DFT results

Calculations on CS2 (P4_2/mnm) with GLLB-SC yield a calculated energy band gap of 4.78 eV. Calculations on BaLa2MgS5 (I4/mcm) (+1% strain applied along the [110] axis) with DFT (r2SCAN) yield a unit-cell edge length a of 8.052 Å, a c lattice constant of 13.93 Å, a density ρ of 4.412 g/cm³, an average distance from each atom to its closest neighbor of 2.656 Å, a minimum first-shell coordination distance d_min of Ba of 3.446 Å and a maximum distance from Ba to its first-shell neighbors of 3.482 Å. With PET-MAD-S 1.6+D3(BJ) (machine-learned potential), we obtain for AgVF6 (R-3) a volume of 13.4 Å3/atom. Calculations on Au2NiSn (R3m) with hybrid DFT (HSE06) yield a calculated energy band gap of 0.00 eV. Calculations on UPdSn (P6/mmm) with DFT-LDA yield a D(E) averaged from about 0.2 eV below to about 0.2 eV above EF of 1.986 states/eV per atom. With DFT (PBEsol), we obtain for Sr2GeO4 (Fddd) (-0.8% uniaxial strain along [100]) an elastic strain energy of 0.442 meV atom⁻¹ and a uniaxial stress (+ tensile, − compressive) of -0.964 GPa. Calculations on Bi3RuSc2O9 (P-3m1) with DFT (r2SCAN) yield a D(E) averaged from about 0.4 eV below to about 0.4 eV above EF of 0.279 states/eV per atom, a near-EF spin polarization of -65.04 % and a maximum spin magnetic moment on a single atom of 0.959 μ_B. Calculations on ordered NaSbTe0.5Se1.5 (P1) with PET-OMat-S+D3(BJ) (machine-learned potential) yield a bulk elastic modulus of 25 GPa. Calculations on HfZrPdS6 (P1) (+2% biaxial strain parallel to (010)) with DFT (r2SCAN) yield a calculated energy band gap of 0.98 eV. Calculations on Sr2TeI2 (R-3m) with vdW-DF-cx yield a volume of 40.2 Å3/atom. With DFT (PBEsol), we obtain for TaWO5 (C2/c) a heat of formation of -2.43 eV per atom. With hybrid DFT (HSE06), we obtain for Cu2ZnSiSe4 (Pmn21) (+1% biaxial strain in the (010) plane) a unit-cell edge length a of 7.847 Å, a unit-cell edge length b of 6.775 Å, a c lattice constant of 6.545 Å, a density ρ of 5.120 g/cm³, an average distance from each atom to its closest neighbor of 2.349 Å and a minimum first-shell coordination distance d_min of Zn of 2.452 Å. Experiment gives Cu2ZnSiSe4 (Pmn21) a = 7.83, b = 6.737, c = 6.449 Å (295 K, X-ray powder diffraction, on the paper's own axes). Experiment gives unstrained Cu2ZnSiSe4 (orthorhombic, Pmn21) a density of 5.25 g/cm³ (calculated from lattice parameters). With DFT (PBEsol), we obtain for Co4Au (I4/m) (alternating spin-up and spin-down (001) planes) a net magnetic moment μ of 0.00 μ_B/atom. Calculations on delafossite ScCuO2 (R-3m) (+4.5% biaxial strain parallel to (0001)) with hybrid DFT (HSE06) yield a (0001) out-of-plane strain of -2.249 %. Calculations on Ru9Pt (P-6m2) (at 2.5 GPa) with GFN1-xTB (tight binding) yield a volume of 14.4 Å3/atom. Calculations on Mg2ZrTiPd4Bi4 (I-4) with SevenNet-l3i5 (machine-learned potential) yield a bulk elastic modulus of 83 GPa. With DFT (PBEsol), we obtain for EuHg (Pm-3m) (started as CsCl type) a D(E) averaged from about 0.4 eV below to about 0.4 eV above EF of 3.042 states/eV per atom, a near-EF spin polarization of 80.99 % and a maximum spin magnetic moment on a single atom of 6.841 μ_B. Calculations on C3Si (Pmma) (+3% biaxial strain parallel to (001)) with r2SCANh yield a volume of 8.3 Å3/atom. With DFT-LDA, we obtain for ordered Hf0.5Zr0.5Mn2 (F-43m) (↑↑↓↓) a volume of 13.3 Å3/atom. Calculations on alpha-TiPd (-2.4% strain applied along the [100] axis) with DFT (r2SCAN) yield a maximum distance from Ti to its first-shell neighbors of 2.996 Å and a mean transverse strain ε_trans of 0.912 %. Calculations on WMo2Se4Te2 (P3m1) with hybrid DFT (HSE06) (remark: doubtful: it includes the strain energy of another functional's geometry) yield a heat of formation of -0.53 eV per atom. Calculations on ordered Rb0.5Li1.5S (C2/m) with DFT (r2SCAN) yield a volume of 20.6 Å3/atom. With hybrid DFT (HSE06), we obtain for In3GaAl2As6 (Cm) (-1.2% biaxial strain parallel to (001)) an onset of the high-absorption region (α ≥ 10/μm) of 2.601 eV, an optical reflectivity at a wavelength of 589 nm of 30.11 %, a real part of the complex refractive index at 589 nm of 3.421, an extinction coefficient k at 589 nm of 0.187, a real part of the complex refractive index at 193 nm of 1.865 and an extinction coefficient k at 193 nm of 2.618. With DFT (r2SCAN), we obtain for Ag2SrSnSe4 (I-42m) a heat of formation of -0.80 eV per atom. With r2SCAN+SOC, we obtain for MnBiO3 (Pm-3m) a calculated energy band gap of 0.00 eV. Measurements on MnBiO3 (monoclinic distorted perovskite, C2/c) find a band gap of 0.9 eV (powder, soft X-ray emission and absorption). Calculations on Zn7S3SeTe3 (R3m) with SevenNet-0 (machine-learned potential) yield a volume of 20.2 Å3/atom. With SevenNet-0 (machine-learned potential), we obtain for Mg2LiAlTe4 (I-42m) (remark: without LO-TO splitting) a highest-frequency Γ mode without LO–TO splitting of 292 cm-1. With hybrid DFT (HSE06), we obtain for C8H28F10N4O2Ti2 (P21/c) (at 2.5 GPa) (remark: not the ground state) a calculated energy band gap of 2.75 eV. With DFT (PBEsol), we obtain for Au2In2Sb (P-3m1) (-1% biaxial strain in the (0001) plane) (remark: doubtful) a D(E) averaged from about 0.2 eV below to about 0.2 eV above EF of 0.372 states/eV per atom and an elastic strain energy of 0.429 meV atom⁻¹. Calculations on Mo3Co3Cu (R3m) (at 12 GPa) with DFT (PBEsol) yield a net magnetic moment μ of 0.25 μ_B/atom. Calculations on MgMnO3 (Cmcm) with B3LYP (remark: not the ground state) yield a maximum spin magnetic moment on a single atom of 2.629 μ_B. As measured, MgMnO3 (R-3) has an ordered moment of 2.527 μB (for Mn, 3 K, powder neutron diffraction). With TASK, we obtain for ZnCoS2 (P-4m2) a net magnetic moment μ of 0.00 μ_B/atom.